r²SCAN run on hexagonal thorium disilicide (space group P6/mmm) finished: volume = 20.4 Å3/atom [experiment: volume 19.35 Å³/atom (diffraction)]
r²SCAN+rVV10 run on Bi2GeTeO8 (space group P-1) finished: volume = 12.1 Å3/atom
HSE06 run on chalcopyrite zinc silicon phosphide (space group I-42d) finished: net magnetic moment μ = 0.00 Bohr magnetons per atom
strained cells' levels (r²SCAN, without spin-orbit coupling) run on tetragonal Ag2CdGeTe4 (space group I-4), temperature: 900, bands: hse06, carriers: holes, doping: 19 finished: DP constant for holes = 2.8 eV
HSE06 with independent particles, at 589 nm run on Cd2TaNbO6 (space group P3), wavelength: 589 finished: real part of the refractive index at 589 nm from HSE06 bands (provided the direct gap exceeds the photon energy) = 2.12, refractive-index anisotropy Δn at 589 nm from the HSE06 electronic structure (when below the direct energy gap) = 0.162
r²SCAN run on orthorhombic PdSnSe (space group Pca2_1) finished: shear modulus G = 45 GPa, Young modulus = 116 GPa
HSE06 run on GeS (space group R3m) finished: valence band complexity factor Nv*K* from HSE06 = 4.5, mh* in the lightest direction (HSE06) = 0.39 m0, HSE06 hole effective mass along the heaviest direction = 0.82 m0, minimum same-k energy spacing between the topmost valence band and the next near the valence band maximum in HSE06 = 2.89 eV, assured HSE06 complexity factor for holes = 4.5, assured hole density-of-states effective mass (HSE06) = 1.28 m0
r²SCAN run on rhombohedral Mg4Ta2WO12 (space group R-3) finished: static k value = 28.4
HSE06, with r²SCAN's spin-orbit correction run on beta-cadmium diphosphide (space group P4_32_12) finished: calculated photodiode band gap = 2.13 eV
B3LYP run on Ti3SnO8 (space group C2/m) finished: calculated electronic band gap = 5.17 eV
r²SCAN run on tetragonal Pb5SeS4(310) (space group I4/m) finished: ionization potential (IP) = 4.64 eV
linear response in r²SCAN run on cubic ScHf3C4 (space group Pm-3m) finished: r2SCAN electron-phonon coupling strength = 0.24
r²SCAN run on SnGe2O6 (space group P-31m), temperature: 300 finished: r2SCAN BTE lattice thermal conductivity along c at 300 K = 30.96 W/(m·K), κL(isotopically pure)/κL(natural) − 1 (r2SCAN, 300 K) = 4.0 %
r²SCAN run on TbInF4 (space group P3m1), (0001) surface (remark: may be polar) finished: surface formation energy = 1.49 J/m2
r²SCAN run on orthorhombic LiPrZn2Al2 (space group Cmmm) finished: volume = 18.4 Å3/atom
HSE06 run on cubic Na4Li12In4GeTe12 (space group I23) finished: calculated minimum direct energy gap = 2.06 eV, D_calc = 4.34 g/cm^3
Boltzmann equation in PET-MAD, on a structure that the potential relaxed and DFT didn't run on tetragonal GeSiO4 (space group I-4), temperature: 300, grain: 20 finished: relative coherence contribution to the lattice thermal conductivity at 300 K (BTE, machine-learned potential) = 1.21 %, 4ph share of the total scattering rate of heat-carrying phonons at 300 K (phonon BTE with an ML potential) = 27.4 %, Λ at κ_cum/κL = 0.5 (MLP-based phonon BTE, 300 K) = 28.1 nm, κ_lat (a axis, 300 K, MLIP-BTE) = 16.14 W/(m·K), phononic thermal conductivity κph parallel to the crystallographic b axis at 300 K from the BTE with a machine learning potential (MLP) = 16.14 W/(m·K), κL along c at 300 K (MLIP-BTE) = 11.14 W/(m·K)
r²SCAN+rVV10 run on cubic SbBr4 (space group Fd-3m) finished: calculated electronic band gap = 0.00 eV
r²SCAN run on cubic ScTaRu2 (space group Fm-3m) finished: volume = 15.8 Å3/atom
PBEsol run on cubic PaAu2Sn (space group Fm-3m) finished: shear modulus G = 18 GPa, Young modulus = 52 GPa
AMSET (r²SCAN's bands fitted to HSE06's, with spin-orbit coupling) run on beta-boron oxide, temperature: 300, bands: hse06, carriers: electrons, doping: 19 finished: AMSET electron drift mobility at T = 300 K = 268 cm²/(V s), electron mobility μe at 300 K along the second-highest-mobility axis (AMSET) = 297 cm²/(V s), ratio of POP to total scattering rate for electrons in the pristine crystal at T = 300 K = 29 %, Fröhlich scattering rate for electrons in the pristine material at 300 K = 3.0 per ps, electron mobility at n = 10¹⁹ cm⁻³ and 300 K (AMSET) = 67 cm²/(V s), σ (AMSET, ne = 10¹⁹ cm⁻³, T = 300 K) = 108 S/cm
r²SCAN+rVV10 run on GaSe (space group Pnnm), (010) surface finished: surface formation energy = 0.47 J/m2
r²SCAN run on tetragonal CuZnS2(102) (space group I-42d) finished: surface formation energy = 0.53 J/m2
r²SCAN+rVV10 run on orthorhombic SrZrTe3 (space group Pnma) finished: shear modulus G = 21 GPa, Young modulus = 53 GPa